First-principles data

* cubic ZrO2 [Fm-3m], under 12 GPa: DFT (PBEsol) calculated direct band gap 3.903 eV [experiment: ZrO2 (monoclinic, P21/c) at ambient pressure: smallest direct gap 5.3 eV (electron energy loss spectroscopy)]
* As4 Ba2 Fe2 O1 Ti2 [I4/mmm]: DFT (PBEsol) (remark: doubtful) density of electronic states g(E) within roughly 0.4 eV on either side of the Fermi level 0.693 states/eV per atom
* Al10 Fe1 Ta1 [P312]: DFT (PBE) density of electronic states g(E) within roughly 0.4 eV on either side of the Fermi level 0.294 states/eV per atom
* calcite CaCO3 [R-3c]: DFT (PBE) average volume per atom 12.7 Å³ per atom [experiment: volume 12.23 Å³/atom (298 K, diffraction)]